KMoO(P2O7) (P21/c): theory against experiment

### Volume
| source | value | notes |
|---|---|---|
| measured | 14.26 Å³/atom | diffraction |
| r2SCAN+U | 14.4 Å³/atom | calculated |